crystal & symmetry & system & functional & remark & result & experiment \\
\hline
Y₄Se₃SCl₄ & Fmm2 & - & r2SCAN & doubtful & harmonic average of the effective mass of holes over crystal directions 0.794 m_e & - \\
HfZrRu₂Bi₂ & P4̄m2 & - & HSE06 & - & DOS near E_F (about ±0.2 eV) 0.987 states/eV per atom & - \\
Pd₂Ni₄ZnCd₅ & I4/mmm & under an applied pressure of 6 GPa & HSE12s & - & calculated bandgap 0.0 eV & - \\
Hf₃CN₂ & P3̄m1 & - & PBEsol & - & transverse wave speed c_T in a polycrystalline solid 3.682 km/s; Debye temperature from elastic constants 534.3 K & - \\
InYAuAg & F4̄3m & - & LDA & - & incompressibility 111 GPa & - \\
CoS2 & Pnnm & - & PBEsol & - & density 5.002 g/cm^3; ⟨d_NN⟩ 2.195 angstrom; a-axis length 4.440 angstrom; b-axis lattice constant 5.399 angstrom; lattice parameter c 3.409 angstrom; average of the 3 shortest interatomic distances from the S site 2.224 angstrom & CoS2 (Pa-3): density = 4.732 g/cm³ \\
BAl₃Sb₄ & P4̄m2 & - & HSE06@PBE & - & calculated bandgap 0.8 eV & - \\
InN & F4̄3m & - & SCAN+rVV10 & - & V/N 16 Å3/atom & InN (P63mc): volume = 15.39 Å³/atom (diffraction) \\
LaLuNb₂S₈ & I4̄ & - & PBEsol+DMFT & - & largest long-lived d-shell local moment in the paramagnetic state 0.055 μ_B; largest equal-time local magnetic moment of any d shell 1.642 μ_B & - \\
TiMoGe₂Si₂ & C2 & - & MACE-MPA-0 (machine-learned potential) & - & V/N 15 Å3/atom & - \\
half-Heusler TiPtGe & - & (110)-plane biaxial strain: +1.5% & evGW0@r2SCAN & - & calculated bandgap 1.2 eV & - \\
BaZnGa₂Al & I4̄m2 & +2% strain applied along the [001] axis & MS-PBEl & - & DOS near E_F (about ±0.2 eV) 0.329 states/eV per atom & - \\
ZnNi & R3̄m & - & HSE06 & - & DOS near E_F (about ±0.2 eV) 0.470 states/eV per atom & - \\
Ba₄O₃ & P4̄3m & biaxially strained by +3.6% in the (111) plane, cell otherwise fixed & r2SCAN & - & calculated direct band gap 0.461 eV & - \\
Y₂MoAl₃ & R3̄m & - & r2SCAN & - & phonon resistivity ρ_ph perpendicular to c at T = 300 K 61.59 μΩ-cm; phonon-limited electrical resistivity ρ_c at 300 K 59.14 μΩ-cm; electron-phonon interaction constant lambda 0.550; mean free path of electrons at 300 K 3.276 nm & - \\
TaNb2Si2 & P4/mbm & - & MS2 & - & calculated bandgap 0.0 eV & - \\
BaAl2O4 & Ama2 & - & r2SCAN+D4 & - & lowest q = 0 optical phonon frequency ν_opt (minus sign if imaginary) 37.24 cm⁻¹; direction-averaged optical dielectric constant 2.876; zero-frequency electronic refractive index (directional average) 1.696 & BaAl2O4 (P63): refractive index = 1.683 (at 589 nm) \\
ZrSe₃ & P2₁/m & - & GFN1-xTB (tight binding) & - & lowest q = 0 optical phonon frequency ν_opt (minus sign if imaginary) 47.14 cm⁻¹ & - \\
In2STe2 & Cm & - & PET-OMAD-S+D3(BJ) (machine-learned potential) & - & V/N 30 Å3/atom & - \\
TiNbCN & P4/mmm & in the unit cell of ZrNbCN & PET-OMAD-S (machine-learned potential) & - & lowest q = 0 optical phonon frequency ν_opt (minus sign if imaginary) 118.6 cm⁻¹ & - \\
Ru2ZnAl3 & Cmmm & on the lattice of Ru2AuAl3 & r2SCAN & - & calculated bandgap 0.0 eV & - \\
scheelite-type ZrGeO₄ & - & (001)-plane biaxial strain: +3% & HSE06 & - & calculated direct band gap 5.414 eV & - \\
Ba₃GeSe₅ & I4/mcm & - & r2SCAN & - & V/N 31 Å3/atom & - \\
Hf₃RuZn₂ & P4/mmm & - & HSE06 & doubtful: it includes the strain energy of another functional's geometry & ΔE_f -0.4 eV/atom & - \\